Formula & Symmetry & Method & V/N [Å^3/atom] & observed \\
\hline
monoclinic InAl5 & C2/m, #12 & PBE & 18.3 & - \\
hexagonal MgS & P63mc, #186 & PBE & 23.1 & MgS (Fm-3m): volume 17.61 Å³/atom (diffraction) \\
AlInO3 & R3c & PBEsol+D3(BJ) & 10.1 & - \\
cubic Ga4As3P & P-43m, #215 & PET-OMat-S (machine-learned potential) & 23.1 & - \\